GW (G₀W₀@r2SCAN) predicts that LaYO3 in P21/m, #11 has a calculated band gap of 4.58 eV.

hybrid DFT (HSE06) gives MgZr2S4 in P2/m, #10 a calculated band gap of 0.00 eV.

hybrid DFT (HSE06) gives Ca3BiO3Cl3 in Pnma, #62 a calculated band gap of 5.34 eV.

hybrid DFT (HSE06) predicts that C15H14N4O in P-1, #2 has a calculated band gap of 4.44 eV.

DFT (r2SCAN) predicts that Ni2Si in P-62m, #189 has a calculated band gap of 0.00 eV. Measurements on Ni2Si (Pnma) find a band gap of 0 eV (metallic, no gap).

hybrid DFT (HSE06) gives Pt2InTe3 in P-3m1, #164 a calculated band gap of 0.00 eV.

hybrid DFT (HSE06) gives NaAgSrBr4 in Imma, #74 a calculated band gap of 4.20 eV.

hybrid DFT (HSE06) predicts that Rb2CdSnBr6 in R-3, #148 has a calculated band gap of 2.28 eV.

r2SCAN+rVV10 predicts that C34H22S4 in C2/m, #12 has a calculated band gap of 1.00 eV.

hybrid DFT (HSE06) predicts that orthorhombic MgSiN2 has a calculated band gap of 5.53 eV. When it is measured, the band gap is 5.6 eV (wurtzite-type superstructure, orthorhombic, powder, X-ray absorption and emission spectroscopy).

hybrid DFT (HSE06) predicts that Li4Y3InS8 in R-3m, #166 has a calculated band gap of 2.13 eV.

hybrid DFT (HSE06) gives Ca5UN4 in C2/m a calculated band gap of 0.65 eV.

DFT (r2SCAN) gives Na2HfTe3O12 in R-3m a calculated band gap of 2.43 eV.

hybrid DFT (HSE06) gives KBiMo2O8 in P-3m1, #164 a calculated band gap of 4.57 eV.

DFT (r2SCAN) predicts that Ra2NpPuO6 in Fm-3m, #225 has a calculated band gap of 0.69 eV.

r2SCAN+rVV10 gives HfZrSeS5 in Pm, #6 a calculated band gap of 1.27 eV.

hybrid DFT (HSE06) predicts that LaPuN3 in P-1, #2 has a calculated band gap of 1.55 eV.

DFT (r2SCAN) gives CsCrPuO6 in Imma a calculated band gap of 0.00 eV.

hybrid DFT (HSE06) predicts that ScI2 in P63mc, #186 has a calculated band gap of 0.62 eV.

hybrid DFT (HSE06) gives MgBeSe2 in I-42d, #122 a calculated band gap of 3.65 eV.

hybrid DFT (HSE06) gives PuHO in P4/nmm a calculated band gap of 2.22 eV.

hybrid DFT (HSE06) gives K6SnI8 in Fm-3m, #225 a calculated band gap of 3.66 eV.

r2SCAN+U predicts that AgCuF4 in I4/mcm has a calculated band gap of 0.00 eV.

hybrid DFT (HSE06) predicts that K3LiPu2O6 in C2/m, #12 has a calculated band gap of 2.96 eV.